{"compound": "SrAc2S4", "space_group": "I-42d", "method": "r²SCAN", "wavenumber of the strongest IR band [cm⁻¹]": 167, "IR intensity of the strongest mode [km/mol per formula unit]": 1292, "total IR intensity per unit volume [km/mol per Å³]": 17.64, "strongest IR peak intensity normalized to the sum of all IR intensities [%]": 40, "maximum zone-center phonon frequency without the nonanalytic correction [cm⁻¹]": 275}
{"compound": "orthorhombic RbK3Pt2Te4", "space_group": "Pmm2, No. 25", "method": "r2SCAN+rVV10", "wavenumber of the strongest IR band [cm⁻¹]": 132, "IR intensity of the strongest mode [km/mol per formula unit]": 110, "total IR intensity per unit volume [km/mol per Å³]": 1.81, "strongest IR peak intensity normalized to the sum of all IR intensities [%]": 19, "maximum zone-center phonon frequency without the nonanalytic correction [cm⁻¹]": 184}
{"compound": "LaCuSiS4", "space_group": "Ama2", "method": "r²SCAN", "wavenumber of the strongest IR band [cm⁻¹]": 537, "IR intensity of the strongest mode [km/mol per formula unit]": 556, "total IR intensity per unit volume [km/mol per Å³]": 18.77, "maximum zone-center phonon frequency without the nonanalytic correction [cm⁻¹]": 539}
{"compound": "half-Heusler TiCoSb", "space_group": "F-43m, No. 216", "method": "r²SCAN", "wavenumber of the strongest IR band [cm⁻¹]": 261, "IR intensity of the strongest mode [km/mol per formula unit]": 2142, "total IR intensity per unit volume [km/mol per Å³]": 44.10, "strongest IR peak intensity normalized to the sum of all IR intensities [%]": 97, "maximum zone-center phonon frequency without the nonanalytic correction [cm⁻¹]": 261, "experiment": "highest zone-centre phonon 264 cm⁻¹ (half-Heusler, 300 K, Raman spectroscopy)"}
{"compound": "rhombohedral S2O2Cl5", "space_group": "R3, No. 146", "method": "r2SCAN+D4", "wavenumber of the strongest IR band [cm⁻¹]": 1129, "IR intensity of the strongest mode [km/mol per formula unit]": 881, "total IR intensity per unit volume [km/mol per Å³]": 18.97, "maximum zone-center phonon frequency without the nonanalytic correction [cm⁻¹]": 1129}
{"compound": "orthorhombic K3TiS4", "space_group": "Pmm2, No. 25", "method": "r2SCAN+rVV10", "wavenumber of the strongest IR band [cm⁻¹]": 206, "IR intensity of the strongest mode [km/mol per formula unit]": 1592, "total IR intensity per unit volume [km/mol per Å³]": 14.99, "strongest IR peak intensity normalized to the sum of all IR intensities [%]": 49, "maximum zone-center phonon frequency without the nonanalytic correction [cm⁻¹]": 493}
{"compound": "tetragonal CsAlCl4", "space_group": "I-4, No. 82", "method": "r2SCAN+rVV10", "wavenumber of the strongest IR band [cm⁻¹]": 491, "IR intensity of the strongest mode [km/mol per formula unit]": 594, "total IR intensity per unit volume [km/mol per Å³]": 5.72, "maximum zone-center phonon frequency without the nonanalytic correction [cm⁻¹]": 491, "experiment": "CsAlCl4 (Pnma): highest zone-centre phonon 503 cm⁻¹ (Raman)"}
{"compound": "trigonal Mg3As2Cl12", "space_group": "P3, No. 143", "method": "r2SCAN+rVV10", "wavenumber of the strongest IR band [cm⁻¹]": 251, "IR intensity of the strongest mode [km/mol per formula unit]": 1643, "total IR intensity per unit volume [km/mol per Å³]": 7.57, "strongest IR peak intensity normalized to the sum of all IR intensities [%]": 51, "maximum zone-center phonon frequency without the nonanalytic correction [cm⁻¹]": 405}
{"compound": "cubic NaScS2", "space_group": "Fd-3m, No. 227", "method": "r²SCAN", "wavenumber of the strongest IR band [cm⁻¹]": 217, "IR intensity of the strongest mode [km/mol per formula unit]": 1815, "total IR intensity per unit volume [km/mol per Å³]": 27.87, "maximum zone-center phonon frequency without the nonanalytic correction [cm⁻¹]": 330}
{"compound": "orthorhombic MnF3", "space_group": "C222_1, No. 20", "method": "PBE+U", "wavenumber of the strongest IR band [cm⁻¹]": 506, "IR intensity of the strongest mode [km/mol per formula unit]": 420, "total IR intensity per unit volume [km/mol per Å³]": 30.16, "strongest IR peak intensity normalized to the sum of all IR intensities [%]": 28, "maximum zone-center phonon frequency without the nonanalytic correction [cm⁻¹]": 526}
{"compound": "hexagonal Mg(OH)Cl", "space_group": "P6_3mc, No. 186", "method": "r2SCAN+rVV10", "wavenumber of the strongest IR band [cm⁻¹]": 730, "IR intensity of the strongest mode [km/mol per formula unit]": 497, "total IR intensity per unit volume [km/mol per Å³]": 33.65, "maximum zone-center phonon frequency without the nonanalytic correction [cm⁻¹]": 3719}
{"compound": "Li2BaZn2O4", "space_group": "C2/m", "method": "r²SCAN", "wavenumber of the strongest IR band [cm⁻¹]": 405, "IR intensity of the strongest mode [km/mol per formula unit]": 823, "total IR intensity per unit volume [km/mol per Å³]": 45.07, "strongest IR peak intensity normalized to the sum of all IR intensities [%]": 17, "maximum zone-center phonon frequency without the nonanalytic correction [cm⁻¹]": 607}